Calculated properties

HSE06+D3 gives CsErZnSe$_3$ in Cmcm, no. 63 (remark: 4f levels left out) a calculated band gap of 2.97 eV. Experiment gives it an optical gap of 2.56 eV (for the face normal to the 10.9 Å axis, at an unstated temperature, by optical absorption, on a single crystal).
r²SCAN+rVV10 predicts that Mo in Im-3m has a longitudinal sound speed of 6.65 km s⁻¹, a transverse sound velocity v$_t$ of 3.56 km s⁻¹ and a θ$_D$ of 473 K. In the lab, it shows a longitudinal speed of sound of 6300 m/s (typical value), a transverse speed of sound of 3505 m/s (293 K) and a Debye temperature of 380 K (bcc, mean value).